Within r2SCAN, BaAgZn2 in No. 166 is found to have an a of 4.529 Å, a unit cell dimension c of 17.33 Å, a mass density of 6.083 g/cc, a mean NN distance of 2.821 Å and a shortest interatomic distance of 2.652 Å.

Within HSE06, LiBa2ReN4 in No. 11 is found to have an a of 6.524 Å, a lattice constant b of 5.986 Å, a unit cell dimension c of 7.511 Å and a lattice angle β of the conventional cell of 110.0 degrees. As measured, it has a = 6.51, b = 5.989, c = 7.374 Å (single crystal, single-crystal X-ray diffraction, on the paper's own axes).

Pb5S2Te3 in No. 12 was studied in r2SCAN, where its a equals 7.722 Å, its lattice constant b equals 4.463 Å and its unit cell dimension c equals 18.38 Å.

Fluorine on the boron site (F_B) in AlB2-type YB2 (1 in every 36 substituted) was studied in r2SCAN, where its a equals 3.311 Å, its unit cell dimension c equals 3.884 Å, its average distance from the dopant site to its 3 nearest neighbors equals 2.300 Å and its relative change in volume per atom equals 1.151 %.

Within r2SCAN, UV2 in No. 227 is found to have an a of 7.266 Å.

CaAuZn3 in No. 15 was studied in r2SCAN, where its a equals 5.781 Å, its lattice constant b equals 11.48 Å and its unit cell dimension c equals 5.771 Å.

Within r2SCAN, As substituting for Ge in GeSi11 in R3 (1 in 4) is found to have an a of 6.665 Å, a unit cell dimension c of 19.01 Å, an average distance from the dopant site to its 4 nearest neighbors of 2.429 Å and a relative change in volume per atom of -0.117 %.

Er substituting for Pb in rock-salt PbTe (1 in 16) was studied in PBEsol, where its a equals 6.437 Å, its average distance from the dopant site to its 6 nearest neighbors equals 3.156 Å and its relative change in volume per atom equals -0.358 %.

LaCo4B4 in P42/n was studied in r2SCAN, where its a equals 7.091 Å, its unit cell dimension c equals 3.765 Å, its mass density equals 7.332 g/cc, its mean NN distance equals 1.996 Å and its shortest interatomic distance equals 1.805 Å. As measured, it has a = 7.151, c = 3.811 Å (298 K).

Within HSE06, Ga2Te3 in I41md is found to have an a of 7.756 Å and a unit cell dimension c of 12.00 Å.

Within r2SCAN, vanadium on the tantalum site in TaTe4 in No. 124 (1 in every 8 substituted) is found to have an a of 6.595 Å, a unit cell dimension c of 6.981 Å, an average distance from the dopant site to its 8 nearest neighbors of 2.845 Å and a relative change in volume per atom of -0.146 %.

Within r2SCAN, Cr substituting for Bi in Ba2BiTaO6 in C2/m (1 in 4) is found to have an a of 10.40 Å, a lattice constant b of 5.981 Å, a unit cell dimension c of 6.024 Å, an average distance from the dopant site to its 6 nearest neighbors of 2.113 Å and a relative change in volume per atom of -3.443 %.